Formula	Space group	observed	Theory	Formation enthalpy [eV atom⁻¹]
orthorhombic Cu$_3$YBa$_2$O$_7$	Pmmm	formation enthalpy -2660 kJ/mol (solution calorimetry)	vdW-DF3-opt2	-2.04
m-ZrLi$_2$O$_3$	-	formation enthalpy -1762.3 kJ/mol (298 K)	DFT-PBE	-2.74